compound & symmetry & case & measured & functional & remark & result \\
\hline
C3GeSi4 & Pmm2 & at 4 gigapascals & - & rev-vdW-DF2 & - & calculated E_gap 0.00 eV \\
CdO4SnZn2 & Pm & - & - & PW91 & doubtful: it includes the strain energy of another functional's geometry & formation energy per atom -1.20 eV per atom \\
AlGaIn4Sb6 & P3m1 & - & - & PBEsol & - & formation energy per atom -0.06 eV per atom \\
Pt2RuTe6 & C2/m & - & - & PBE & - & calculated E_gap 0.00 eV \\
GeSi5N8 & Pm & +2% uniaxial strain along [010] & - & PET-OMAD-S (machine-learned potential) & - & average volume per atom 10.9 Å3/atom \\
EuSr & Cmmm & - & - & PBE+D3(BJ)+U & - & density of states within about 0.4 eV of the Fermi energy 1.078 states/eV per atom; largest on-site spin moment 6.837 μ_B \\
ordered Al0.75In0.25N & P6_3mc & +1% equibiaxial strain in (0001) & - & PET-OMat-S (machine-learned potential) & - & strain energy Es 2.669 meV/atom; mean biaxial stress (tension positive) 3.552 GPa \\
L10 NiFe & P4/mmm & +1.5% uniaxial strain along [001], other dimensions held & - & EAM (force field) & - & strain energy Es 2.932 meV/atom; uniaxial stress (+ tensile, − compressive) 5.852 GPa \\
ordered Zr0.125Hf0.875Si & Pmmm & - & - & PET-OMAD-S (machine-learned potential) & - & average volume per atom 17.2 Å3/atom \\
Br2N2VY & R3m & at 1 gigapascals & - & PET-OMAD-S+D3(BJ) (machine-learned potential) & - & average volume per atom 16.6 Å3/atom \\
NbO8Ru3 & R-3 & -3.6% strain applied along the [1-100] axis & - & MACE-MPA-0 (machine-learned potential) & - & strain energy Es 8.818 meV/atom; uniaxial stress (+ tensile, − compressive) -7.652 GPa \\
CSeTe3 & Cm & - & - & rev-vdW-DF2 & - & formation energy per atom 0.68 eV per atom \\
3C-SiC & F-43m & -1% biaxial strain in the (001) plane & - & SCAN & - & frequency of the lowest Γ-point optical mode (negative values denote imaginary frequencies) 799.0 1/cm \\
LiMoTa2 & Fm-3m & - & - & PBEsol & doubtful & average Fermi velocity 3.625 10⁵ m/s \\
InO6ScZn3 & R3m & - & - & SevenNet-0 (machine-learned potential) & - & average volume per atom 12.9 Å3/atom \\
HfS2Se6Sn3 & - & free-standing 2D crystal, strained -0.75% along both in-plane axes & - & PBEsol & - & average distance from each atom to its closest neighbor 2.634 angstrom; thickness t measured between outermost atomic centres 3.251 angstrom; min. Sn–1NN distance 2.605 angstrom; maximum distance from Sn to its first-shell neighbors 2.702 angstrom \\
hcp Mg & - & - & Debye temperature = 400 K (hcp) & PBEsol & - & Debye temperature from elastic constants 392.6 K \\
ordered In0.8Al0.2P & R3m & - & - & PET-OMat-S (machine-learned potential) & - & shear modulus (VRH average) 33.36 GPa; VRH Young's modulus 84.88 GPa \\
MgO & Pm-3n & -1% biaxial strain in the (001) plane & - & PBE & - & strain energy Es 2.123 meV/atom; mean biaxial stress (tension positive) -2.132 GPa \\
Ga3LuTe4 & I422 & - & - & PET-OMat-S (machine-learned potential) & - & formation energy per atom -0.39 eV per atom \\
Al4PSbAs2 & I-4 & +2.4% biaxial strain in the (110) plane & - & MACE-MPA-0 (machine-learned potential) & - & strain energy Es 11.83 meV/atom; mean biaxial stress (tension positive) 3.195 GPa \\
O4Sr2W & I4/mmm & - & - & PBE & doubtful: it includes the strain energy of another functional's geometry & formation energy per atom -2.45 eV per atom \\
W3MoS8 & Imm2 & -1% biaxial strain in the (010) plane & - & PET-OMat-S+D3(BJ) (machine-learned potential) & - & average volume per atom 17.3 Å3/atom \\
Al2As3In4N3 & Cm & - & - & SevenNet-l3i5 (machine-learned potential) & - & shear modulus (VRH average) 21.12 GPa; VRH Young's modulus 57.20 GPa \\
α-cristobalite O2Si & - & - & - & LDA & - & ΔE (vs. C2221 phase) -0.74 meV/atom \\
tetragonal WO3 & P4/ncc & - & - & r²SCAN & doubtful & hole effective mass (harmonic mean over directions) 1.811 mₑ \\
Al2EuSe4 & Cccm & - & - & PBE+U & - & average volume per atom 27.3 Å3/atom \\
LuNaS2 & R-3m & - & - & r²SCAN & - & hole effective mass (harmonic mean over directions) 0.520 mₑ \\
O2Ti & Fd-3m & - & O2Ti (P42/mnm): volume = 10.39 Å³/atom (diffraction) & PET-MAD-S 1.6 (machine-learned potential) & - & average volume per atom 24.2 Å3/atom \\
ordered YTa0.5Nb0.5O4 & P2 & at 4 gigapascals & - & PBE0@PBE & - & calculated Eg (direct) 6.609 eV \\
corundum-type Ga2O3 & - & -2% strain applied along the [0001] axis & - & PBEsol & - & strain averaged over the two transverse directions 0.481 % \\
CoPd3Si8 & R-3m & - & - & PBE & - & density of states within about 0.4 eV of the Fermi energy 0.272 states/eV per atom \\